Mn16SiC4 (C2/m): calculated and measured properties

Volume
- calculated, r²SCAN: 11.34 Å³/atom
- experiment: 10.61 Å³/atom (293 K, diffraction)